{"compound": "WNbCrN3", "space_group": "Imm2", "method": "LDA", "magnetic moment [μB/atom]": 0.45}
{"compound": "orthorhombic AlGa2P2As", "space_group": "Imm2, No. 44", "method": "GFN1-xTB (tight binding)", "volume [Å³/atom]": 22.3}
{"compound": "Pb4SnS2Te3", "space_group": "C2/m", "system": "+1% biaxial strain in the (001) plane, other dimensions held", "method": "LDA", "energy relative to the unstrained cell [meV/atom]": 2.538, "mean in-plane stress, positive in tension [GPa]": 1.324}
{"compound": "tetragonal ordered SrHf0.5Ti0.5O3", "space_group": "P4/mmm, No. 123", "system": "(110)-plane biaxial strain: +3%", "method": "PBEsol", "strain normal to the (110) plane [%]": -1.363}
{"compound": "tetragonal AuBi3", "space_group": "P4/mmm, No. 123", "method": "SevenNet-0 (machine-learned potential)", "formation energy [eV/atom]": 0.08}
{"compound": "trigonal VTaNbC3", "space_group": "P-3m1, No. 164", "system": "P-3m1 ordered phase, 0% dissimilar pairs", "method": "r2SCAN", "theoretical band gap [eV]": 0.00}
{"compound": "vacancy-ordered double perovskite cesium hexachloroplatinate(IV)", "space_group": "Fm-3m, No. 225", "system": "(001)-plane biaxial strain: +1.5%", "method": "PBEsol", "density [g/cm³]": 4.151, "mean distance to the nearest neighbour [Å]": 2.611, "shortest distance from Cl to its first shell of neighbours [Å]": 2.323, "longest distance from Cl to its first shell of neighbours [Å]": 2.323, "strain normal to the (001) plane [%]": -1.296, "experiment": "unstrained Cs2PtCl6 (Fm-3m): density = 4.197 g/cm³"}
{"compound": "zinc-blende Si0.5Ge0.5", "space_group": "F-43m, No. 216", "system": "shear strain of +2.25% between the [110] and [001] directions", "method": "GW (G₀W₀@PBE)", "theoretical band gap [eV]": 0.88, "experiment": "Si0.5Ge0.5 (alloy, amorphous): optical gap = 1.45 eV (film, hydrogenated a-Si,Ge:H, about 50 at.% Ge, glow discharge, Tauc plot)"}
{"compound": "tetragonal Ga4PBiSb2", "space_group": "I-4, No. 82", "method": "LDA", "lowest optical phonon at the zone centre (negative if imaginary) [cm⁻¹]": 51.86}
{"compound": "hexagonal W2MoReS8", "space_group": "P-6m2, No. 187", "system": "(0001)-plane biaxial strain: -2%", "method": "PBE+D3(BJ)", "theoretical band gap [eV]": 0.00}
{"compound": "tetragonal ordered W0.75Mo0.25O3", "space_group": "P4/mmm, No. 123", "method": "r2SCAN", "theoretical smallest direct gap [eV]": 0.556}
{"compound": "Ti4AlN5", "space_group": "R-3m", "method": "optB88-vdW", "density of states within about 0.2 eV of the Fermi level [states/eV per atom]": 0.303}
{"compound": "orthorhombic CuFeCoAu", "space_group": "Pmm2, No. 25", "system": "(001)-plane biaxial strain: +0.8%", "method": "PBE", "density of states within about 0.2 eV of the Fermi level [states/eV per atom]": 0.603, "mean Fermi velocity [10⁵ m/s]": 4.158, "spin polarisation near the Fermi level [%]": -44.96, "largest spin moment on one atom [μB]": 2.869, "energy relative to the unstrained cell [meV/atom]": 0.214, "mean in-plane stress, positive in tension [GPa]": 0.406}
{"compound": "rhombohedral ScAgS2", "space_group": "R3m, No. 160", "system": "shear strain of +3% between the [0001] and [11-20] directions", "method": "PET-OMAD-S (machine-learned potential)", "energy relative to the unstrained cell [meV/atom]": 0.910, "shear stress [GPa]": 0.443}
{"compound": "tetragonal ordered Sc0.5Al0.5N", "space_group": "P4/mmm, No. 123", "system": "external pressure of 6 GPa", "method": "PBE", "volume [Å³/atom]": 9.9}
{"compound": "monoclinic YLuSi2O7", "space_group": "C2/m, No. 12", "system": "(100)-plane biaxial strain: -1%", "method": "PBEsol", "hole mass (harmonic mean over directions) [m_e]": 2.870, "energy relative to the unstrained cell [meV/atom]": 1.849, "mean in-plane stress, positive in tension [GPa]": -2.132}
{"compound": "rhombohedral Al4HfZrC5", "space_group": "R3m, No. 160", "system": "(0001)-plane biaxial strain: +2.4%", "method": "PBEsol", "lattice constant a [Å]": 3.401, "lattice constant c [Å]": 40.33, "density [g/cm³]": 5.398, "mean distance to the nearest neighbour [Å]": 2.101, "shortest distance from Zr to its first shell of neighbours [Å]": 2.376, "longest distance from Zr to its first shell of neighbours [Å]": 2.390}
{"compound": "rhombohedral Be3CdS2Se2", "space_group": "R3m, No. 160", "system": "lattice fixed to that of Be3ZnS2Se2", "method": "PBEsol", "theoretical smallest direct gap [eV]": 1.562}
{"compound": "α-cristobalite silicon(IV) oxide", "space_group": "P41212, No. 92", "method": "PBE", "remark": "doubtful: it includes the strain energy of another functional's geometry", "energy relative to the C2221 structure [meV/atom]": -1.18}
{"compound": "orthorhombic bismuth selenide chloride", "space_group": "Pnma, No. 62", "method": "PBE+D3(BJ)", "density [g/cm³]": 6.516, "mean distance to the nearest neighbour [Å]": 2.839, "lattice constant a [Å]": 7.050, "lattice constant b [Å]": 4.005, "lattice constant c [Å]": 11.67, "mean distance from the Se site to its 3 nearest neighbours [Å]": 2.815}
{"compound": "hexagonal LaH2F", "space_group": "P6/mmm, No. 191", "system": "ε_[11-20] = -0.8%, uniaxial", "method": "HSE06@PBE", "theoretical band gap [eV]": 3.21}
{"compound": "orthorhombic Na2ScTe2F", "space_group": "Cmmm, No. 65", "method": "SevenNet-0 (machine-learned potential)", "formation energy [eV/atom]": -1.55}
{"compound": "monoclinic HfW3Mo2N6", "space_group": "C2/m, No. 12", "system": "-3.6% equibiaxial strain in (001), other strain components zero", "method": "PBE", "mean distance to the nearest neighbour [Å]": 2.141, "shortest distance from Mo to its first shell of neighbours [Å]": 2.132, "longest distance from Mo to its first shell of neighbours [Å]": 2.216}
{"compound": "cubic titanium orthosilicate", "space_group": "F-43m, No. 216", "system": "shear strain of +3.6% between the [110] and [001] directions", "method": "HSE06", "remark": "doubtful: it includes the strain energy of another functional's geometry", "energy relative to the unstrained cell [meV/atom]": 3.322}
{"compound": "Bi2SeTe2", "system": "sheet", "method": "PBEsol", "mean in-plane Young's modulus of the sheet [N/m]": 53.73}
{"compound": "trigonal ordered In0.5Ga0.5P0.5As0.5", "space_group": "P3m1, No. 156", "system": "external pressure of 4 GPa", "method": "PET-OMAD-S (machine-learned potential)", "lowest optical phonon at the zone centre (negative if imaginary) [cm⁻¹]": 41.91}
{"compound": "La5AlO9", "space_group": "R3", "method": "SevenNet-l3i5+D3(BJ) (machine-learned potential)", "remark": "without LO-TO splitting", "highest zone-center phonon [cm-1]": 672}
{"compound": "tetragonal Mn6ZnGaC2", "space_group": "P4/mmm, No. 123", "method": "MACE-MPA-0 (machine-learned potential)", "volume [Å³/atom]": 11.6}
{"compound": "cubic lithium chloride", "space_group": "F-43m, No. 216", "method": "LDA", "formation energy [eV/atom]": -2.00, "experiment": "LiCl (Fm-3m): formation enthalpy = -408.5 kJ/mol (compiled standard enthalpy)"}
{"compound": "Tm5Ni2Bi", "space_group": "I4/mcm", "method": "PBE", "formation energy [eV/atom]": -0.47}
{"compound": "orthorhombic aluminum orthotantalate", "space_group": "Cmc21, No. 36", "system": "(001)-plane biaxial strain: +0.75%", "method": "r2SCAN", "remark": "doubtful", "electron effective mass [m_e]": 2.14}
{"compound": "trigonal Mn2AsBr", "space_group": "P3m1, No. 156", "system": "external pressure of 1 GPa", "method": "rVV10", "magnetic moment [μB/atom]": 0.00}